C14H8N2Se3 (Pca21): calculated and measured properties

### Volume
| source | value | notes |
|---|---|---|
| PET-OMat-S+D3(BJ) (machine-learned potential) | 12.32 Å³/atom | calculated |
| HSE06+D3 | 12.53 Å³/atom | calculated |
| rVV10 | 12.05 Å³/atom | calculated |
| experiment | 12.67 Å³/atom | 296 K, diffraction |